Calculated properties

## tetragonal HfIn in P4/mmm, tetragonal
r2SCAN+rVV10 results
enthalpy of formation: -0.3 eV/atom

## rhombohedral NaAsS$_{2}$ in R-3, rhombohedral
DFT-r2SCAN results
volume: 25 Å^3/atom
experimental value: NaAsS2 (P21/c): volume = 23.13 Å³/atom (diffraction)

## orthorhombic CdBeSe$_{2}$ in Pna2$_{1}$, orthorhombic, substitutional Ti on the Be site (Ti$_\text{Be}$)
the study of a defect in HSE06 (with r2SCAN's lattice and size correction) results
donor level below the CBM (HSE06): 1.13 eV
HSE06 depth of the defect's deepest level from the nearer band edge: 1.13 eV

## orthorhombic BaCu$_{2}$Te$_{2}$ in Pnma, orthorhombic
DFT-HSE06 results
calculated VBM–CBM gap: 1.2 eV

## åkermanite-type Sr$_{2}$CoSi$_{2}$O$_{7}$
r2SCAN+U results
largest local moment: 2.51 Bohr magnetons
μ$_{0M}$: 0.00 T
energy of the lowest non-ferromagnetic order relative to the ferromagnetic state: -3 meV per magnetic atom
experimental value: ordered moment = 2.94 μB (single crystal, for Co, 2.3 K, single-crystal neutron diffraction), saturation moment per atom = 0.2917 μB (single crystal, in a saturating field, 2 K, high-field magnetization up to 32 T)

## orthorhombic Zr$_{4}$CoN$_{2}$ in Cmcm, orthorhombic
DFT-r2SCAN results
total magnetic moment per atom: 0.0 μB per atom

## rhombohedral Sc$_{6}$WO$_{12}$ in R-3, rhombohedral
the study of doping limits (r2SCAN, against HSE06's band edges) results
E$_{C}$ − E$_{F}$ at the n-type doping limit: 0.66 eV
p-type pinning energy relative to the VBM: 1.83 eV

## NiAs-type nickel(II) telluride in P6$_{3}$/mmc, hexagonal
DFT-r2SCAN results
volume: 18 Å^3/atom
experimental value: volume = 18.15 Å³/atom (diffraction)

## BeSe in P63/mmc
DFT-r2SCAN results
mass per unit volume: 4.92 g/cm³
energy above the convex hull of competing phases: 565 meV per atom
cohesive energy E$_{c}$: 3.54 eV/atom
experimental value: BeSe (F-43m): cohesive energy = 725 kJ/mol (heats of formation); BeSe (sphalerite, F-43m): density = 4.315 g/cm³

## Y9Ga5S21 in R3
DFT-r2SCAN results
shear modulus μ: 30 GPa
E-modulus: 78 GPa

## rhombohedral CaGeF$_{6}$ in R-3, rhombohedral, (01-12) slab
DFT-r2SCAN results
surface formation energy: 0.4 J/m²

## wurtzite indium phosphide in P6$_{3}$mc, hexagonal, (10-10) slab
r2SCAN+rVV10 results
electron affinity (semilocal DFT): 4.22 eV
VBM depth below vacuum (semi-local functional): 5.35 eV
experimental value: InP (F-43m): electron affinity = 4.4 eV (300 K); InP (phase not stated): ionisation energy = 5.69 eV (photothreshold)

## trigonal Bi$_{7}$AlGe$_{8}$Te$_{20}$ in P3m1, trigonal
r2SCAN+D4 results
total magnetic moment per atom: 0.0 μB per atom

## LiBaLuS3 in C2/m
DFT-r2SCAN results
volume: 23 Å^3/atom

## kosmochlor (NaCrSi$_{2}$O$_{6}$)
DFT-HSE06 results
enthalpy of formation: -2.7 eV/atom

## Hf4C3Sb in P63/mmc
r2SCAN+rVV10 results
enthalpy of formation: -1.0 eV/atom

## Ba2Ho(BO3)2Cl in P21/m
r2SCAN+rVV10 results
remark: 4f moments left out
total magnetic moment per atom: 0.0 μB per atom

## rhombohedral CoSnF$_{6}$ in R-3, rhombohedral
DFT-HSE06 results
calculated direct band gap: 4.09 eV
calculated band gap including spin-orbit coupling: 4.07 eV

## monoclinic PtTe$_{5}$ in P2/m, monoclinic
HSE06 with spin-orbit coupling results
HSE06 energy gap without minus with spin-orbit interaction: 0.00 eV

## rock-salt germanium monosulfide in Fm-3m, cubic
DFT-r2SCAN results
enthalpy of formation: -0.1 eV/atom
experimental value: GeS (Pnma): formation enthalpy = -69 kJ/mol (298 K)

## NdCoSi2 in Cmcm, (110) surface, no spin
DFT-r2SCAN results
vacuum work function: 3.1 eV

## tetragonal MgCd$_{2}$ZnTe$_{4}$ in I-4, tetragonal
r2SCAN+rVV10 results
calculated VBM–CBM gap: 1.7 eV

## monoclinic Ga$_{2}$Ti$_{2}$O$_{7}$ in P2/m, monoclinic, (10-1) slab
DFT-r2SCAN results
IP: 7.2 eV

## monoclinic SrMnGe$_{2}$O$_{6}$ in C2/c, monoclinic
r2SCAN+U results
mass per unit volume: 4.87 g/cm³
energy above the convex hull of competing phases: -19 meV per atom

## hexagonal Co$_{2}$AsTe$_{2}$ in P6$_{3}$/mmc, hexagonal, (0001) slab
DFT-r2SCAN results
r²SCAN ΔE$_{ads}$(H): 0.85 eV
DFT-r2SCAN OOH adsorption energy: 4.647 eV
E$_{ads}$(H) − E$_{ads}$(OOH) (r²SCAN): -3.79 eV

## orthorhombic SrCaMgP$_{2}$ in Cmc2$_{1}$, orthorhombic, (150) slab
DFT-r2SCAN results
surface formation energy: 0.8 J/m²

## tetragonal Cu$_{2}$AlBSe$_{4}$ in I-4, tetragonal
DFT-r2SCAN results
electron density-of-states effective mass: 0.18 m_e
hole DOS mass: 1.02 m_e
closest approach in energy of the next band to the lowest conduction band in the vicinity of the CBM: 0.05 eV
smallest principal value of the conduction-band effective mass tensor: 0.18 m_e
largest principal value of the conduction-band effective mass tensor: 0.20 m_e
absolute CBM offset between spin channels: 0.00 eV

## trigonal V$_{2}$Ru$_{3}$In in P-3m1, trigonal
DFT-r2SCAN results
mass per unit volume: 9.99 g/cm³
energy above the convex hull of competing phases: 71 meV per atom
cohesive energy E$_{c}$: 5.34 eV/atom
total DOS at the Fermi energy: 0.72 per eV per atom

## orthorhombic PbZrO$_{4}$ in Cmmm, orthorhombic
DFT-r2SCAN results
band gap temperature coefficient near 300 K at fixed lattice (r2SCAN phonons): -0.299 meV/K

## orthorhombic Ti$_{6}$Re$_{5}$Ir in Immm, orthorhombic
DFT-r2SCAN results
calculated VBM–CBM gap: 0.0 eV

## orthorhombic KLaSi(CN$_{2}$)$_{4}$ in P2$_{1}$2$_{1}$2, orthorhombic
DD-r2SCANH with spin-orbit coupling results
calculated VBM–CBM gap: 6.8 eV

## CO2 in Pa-3, As on O's site
the study of a defect (r2SCAN+rVV10, along one configuration coordinate) results
remark: relaxed again to a volume 8% smaller than its try's
FWHM of the defect emission band at 300 K: 0.70 eV
Huang-Rhys factor of the defect: 11.6